Calculated properties

According to MACE-MPA-0 (machine-learned potential), KNaLiSb [R3m] has a V/N of 32.9 Å^3/atom.

At the SevenNet-0 (machine-learned potential) level, MoWN [Pmmn] shows a V/N of 12.3 Å^3/atom.

According to MACE-MPA-0 (machine-learned potential), Zr2CO [#166] (pressurized to 4 GPa) has a V/N of 12.5 Å^3/atom.

In the lab, MnF3 (C2/c) shows a volume of 12.55 Å³/atom (diffraction). At the DFT-PBEsol level, MnF3 (manganic fluoride) [#221] shows a V/N of 13.9 Å^3/atom.

According to PBEsol+D3(BJ), MgSn [P-6m2] has a V/N of 22.5 Å^3/atom.

At the r2SCAN+rVV10 level, CdI2-type hafnium(IV) selenide shows a V/N of 25.2 Å^3/atom.

According to TPSS, Ta2NbSi6 [C222] has a V/N of 14.4 Å^3/atom.

According to DFT (LDA), In4BP5 [#160] has a V/N of 22.3 Å^3/atom.